{"formula": "orthorhombic ScAlB4 (scandium aluminum boride)", "sg": "Cmmm", "xc": "r²SCAN", "magnetic moment [μB per atom]": 0.0}
{"formula": "cubic Tc-Be compound TcBe3", "sg": "Pm-3m", "xc": "r²SCAN", "magnetic moment [μB per atom]": 0.1}
{"formula": "SrSeF", "sg": "C2/m", "case": "(11-1) surface", "xc": "r2SCAN+U", "remark": "perhaps lowered by a distortion", "surface energy σ [J/m2]": 0.3}
{"formula": "rhombohedral AlS3Si", "sg": "R-3", "xc": "HSE06+D3", "magnetic moment [μB per atom]": 0.0}
{"formula": "orthorhombic vanadyl phosphate", "sg": "Imm2", "measured": "VO(PO4) (Pnma): volume 11.87 Å³/atom (diffraction)", "xc": "r²SCAN", "cell volume per atom [Å^3/atom]": 12}
{"formula": "rhombohedral Ti2V3C5 (titanium vanadium carbide)", "sg": "R-3m", "xc": "isotropic Eliashberg theory in PBEsol", "superconducting critical temperature Tc from the isotropic Eliashberg equations [K]": 11.5}
{"formula": "Bi2O3", "sg": "R-3c", "xc": "r2SCANh", "electronic contribution to the dielectric constant": 5.88, "frequency of the lowest-lying optic mode at the zone centre [cm-1]": 74, "wavenumber of the highest vibrational mode at the Brillouin zone center with TO–LO splitting [cm-1]": 551}
{"formula": "triclinic calcium pyrovanadate(001)", "sg": "P-1", "xc": "r²SCAN", "surface energy σ [J/m2]": 0.6}
{"formula": "orthorhombic Rb2PdAs2 (rubidium palladium arsenide)", "sg": "Cmcm", "xc": "r2SCAN+rVV10", "static relative permittivity": 11}
{"formula": "IrPS", "sg": "Pca21", "xc": "r²SCAN", "magnetic moment [μB per atom]": 0.0}
{"formula": "tetragonal ZnSb2 (zinc antimonide)", "sg": "I-42d", "xc": "r2SCAN+rVV10", "cell volume per atom [Å^3/atom]": 33}
{"formula": "TlBiTe2", "sg": "R-3m", "xc": "r2SCAN+rVV10", "remark": "without LO-TO splitting", "highest Γ-point phonon frequency [cm-1]": 111}
{"formula": "orthorhombic Pd-Pt compound Pd2Pt", "sg": "Pnma", "xc": "optB86b-vdW", "cell volume per atom [Å^3/atom]": 15}
{"formula": "LaAuO", "sg": "R-3m", "xc": "optB86b-vdW", "cell volume per atom [Å^3/atom]": 21}
{"formula": "monoclinic strontium selenite", "sg": "P21/m", "xc": "r2SCAN+rVV10", "modulus of rigidity [GPa]": 33, "Young's modulus [GPa]": 85}
{"formula": "LuV(BO3)2", "sg": "R-3", "xc": "r²SCAN", "remark": "the magnetic order is undecided", "maximum local moment m_max [μB]": 1.58, "saturation magnetic polarisation Js [T]": 0.23, "lowest energy among non-FM spin configurations, referenced to FM [meV per magnetic atom]": 0.0}
{"formula": "AgCdInS3", "sg": "Cm", "xc": "r2SCAN+rVV10", "enthalpy of formation [eV per atom]": -0.6}
{"formula": "hexagonal Mg2CoH6 (magnesium cobalt hydride)", "sg": "P63mc", "xc": "r²SCAN", "optical transmission window width above the lowest-energy plasmon [eV]": 0.00, "width of the photon-energy interval showing hyperbolic behaviour [eV]": 0.15, "C* (CIE L*C*h)": 30, "color coordinate L*": 57, "a* (CIE 1976 L*a*b*)": 16, "color coordinate b*": 25}
{"formula": "ZrAsSe", "sg": "Immm", "xc": "r²SCAN", "visible light transmittance of a film 10 nm thick [%]": 31, "plasmonic figure of merit −ε′/ε″ at 633 nm": 0.00, "optical reflectivity at a wavelength of 633 nm [%]": 45, "absolute reflectance anisotropy between polarizations at 633 nm [points]": 26}
{"formula": "hexagonal V3WN4 (vanadium tungsten nitride)", "sg": "P-6m2", "xc": "r²SCAN", "resistivity ρ at 300 K [μΩ cm]": 11}
{"formula": "Zn3TiVN5", "sg": "P21", "xc": "r²SCAN", "magnetic moment [μB per atom]": 0.0}
{"formula": "orthorhombic calcium stannate", "sg": "Cmcm", "xc": "r²SCAN", "magnetic moment [μB per atom]": 0.0}
{"formula": "monoclinic BeN4Si2Zn", "sg": "Pc", "xc": "HSE06", "computed Eg (direct) [eV]": 6.15, "density ρ [g/cm3]": 4.17, "ΔE vs. competing phases [meV atom⁻¹]": 34}
{"formula": "monoclinic AgCuSiTe3", "sg": "Cc", "xc": "r2SCAN+rVV10", "enthalpy of formation [eV per atom]": -0.1}
{"formula": "tetragonal MgInN2 (magnesium indium nitride)", "sg": "I-42d", "xc": "r2SCAN+rVV10", "transport spin polarization (negative if minority spins dominate) [%]": -100, "Fermi velocity (RMS average) [10⁵ m/s]": 2.85, "min. plasma freq. over all directions [eV]": 2.43, "resistivity–mean free path product [10⁻¹⁶ Ω m²]": 22.8, "resistivity × electron MFP, best axis [10⁻¹⁶ Ω m²]": 21.2, "product of bulk resistivity and mean free path along the least favourable axis [10⁻¹⁶ Ω m²]": 26.9}
{"formula": "orthorhombic NdTiTaO6 (neodymium titanium tantalum oxide)", "sg": "Pna21", "xc": "r2SCANh", "cell volume per atom [Å^3/atom]": 12}
{"formula": "orthorhombic Nb3C (niobium carbide)", "sg": "Pmmn", "xc": "r2SCAN with the coupling to phonons", "electronic heat capacity coefficient calculated with r2SCAN, after any correction for spin-orbit interaction [mJ/(mol K²)]": 5.95}
{"formula": "MgCd3Te8", "sg": "R-3", "xc": "r2SCAN+rVV10", "computed band gap [eV]": 0.8}
{"formula": "FeSn2", "sg": "I4/mcm", "case": "(101) surface", "xc": "r²SCAN", "surface energy σ [J/m2]": 0.8}
{"formula": "chalcopyrite lithium aluminum telluride", "case": "temperature: 300", "xc": "Boltzmann equation in r2SCAN+rVV10", "average lattice thermal conductivity at 300 K from the Boltzmann transport equation with r2SCAN [W/m·K]": 6.24, "κ_lat along the lowest-conductivity axis (T = 300 K, r2SCAN+rVV10) [W/m·K]": 5.60, "κL anisotropy (max/min) at 300 K from the r²SCAN phonon BTE": 1.34, "mean phonon Γ/ω at 300 K (r2SCAN BTE) [%]": 1.02, "r2SCAN BTE coherent share of κ_lat at 300 K [%]": 1.53}
{"formula": "Tl3PbNbO5", "sg": "Cm", "case": "(010) surface", "xc": "r²SCAN", "surface energy σ [J/m2]": 0.4}
{"formula": "tetragonal MgAs4 (magnesium arsenide)", "sg": "P41212", "case": "temperature: 900, bands: hse06, carriers: electrons, doping: 19", "xc": "strained cells' stresses (r2SCAN+rVV10)", "longitudinal elastic modulus (AMSET input) [GPa]": 93}